Computed values

tantalum titanium carbide (TaTiC2) (P-6m2)
functional: PBEsol
volume: 10.7 Å³/atom

TaWMo2S8 (P3m1), +0.5% biaxial strain in the (0001) plane
functional: HSE06+D3(BJ)
volume: 17.2 Å³/atom

Sc-Cu-In compound ScCuIn (F-43m)
functional: HSE06
volume: 20.6 Å³/atom

magnesium zinc mercury oxide (MgZnHg2O4) (P-1)
functional: AM05
volume: 12.9 Å³/atom

As2Se3 (R-3m), +1.2% biaxial strain in the (0001) plane
functional: r²SCAN+D3(BJ)
volume: 23.2 Å³/atom
experimental value: unstrained As2Se3 (P21/c): volume = 25.62 Å³/atom (diffraction)

Ag-Sn-Bi compound AgSnBi (F-43m)
functional: OFR2
volume: 26.6 Å³/atom

CsRbLiBi (P21/m)
functional: r²SCAN+D3(BJ)-ATM
volume: 42.3 Å³/atom

SrO2 (strontium dioxide) (Cmcm), [001] axis strained uniaxially by +0.75%
functional: r²SCAN+D3(BJ)
volume: 17.2 Å³/atom
experimental value: unstrained SrO2 (I4/mmm): volume = 13.76 Å³/atom (diffraction)

Cs6OTe2 (P-3m1)
functional: r²SCAN+D3(BJ)
volume: 41.8 Å³/atom

CaLaRu2Sn2 (P4mm), +1.5% biaxial strain in the (001) plane
functional: HSE06
volume: 24.9 Å³/atom

TiTa3C2P2 (P3m1)
functional: WC
volume: 13.1 Å³/atom

lithium cadmium bismuth fluoride (LiCdBiF6) (P3)
functional: SCAN+rVV10
volume: 11.6 Å³/atom

gold tin antimonide (AuSnSb2) (Cmmm)
functional: PBEsol
volume: 25.2 Å³/atom

Hf-Rh-Co compound HfRhCo4 (F-43m)
functional: HSE06
volume: 13.3 Å³/atom

Bi2Se2Te (C2/m)
functional: HSE06+D3(BJ)
volume: 28.9 Å³/atom
experimental value: Bi2Se2Te (R-3m): volume = 29.43 Å³/atom (diffraction)

Sc-Au-Ag compound ScAuAg (P4/mmm)
functional: r²SCAN+SOC
volume: 18.3 Å³/atom

Mn2C (Pnnm)
functional: r2SCAN
volume: 10.6 Å³/atom

RbSrCaO6I (R3), at 10 GPa
functional: r2SCAN
volume: 14.3 Å³/atom

barium scandium silicide (BaScSi) (P4/nmm)
functional: r2SCAN
volume: 29.2 Å³/atom

WAl (Fd-3m)
functional: LDA
volume: 14.6 Å³/atom

Sr-Cd-In-Sn compound SrCd2InSn (Fmm2)
functional: PET-OMAD-S (machine-learned potential)
volume: 26.8 Å³/atom

Hf2Nb3Pt (R-3m)
functional: r²SCAN+SOC
volume: 19.0 Å³/atom

KBrF6 (potassium hexafluorobromate(V)) (R-3m)
functional: PBEsol
volume: 15.4 Å³/atom

Al4GeHfO10 (Amm2), under 2.5 GPa pressure
functional: PBEsol0+SOC
volume: 10.1 Å³/atom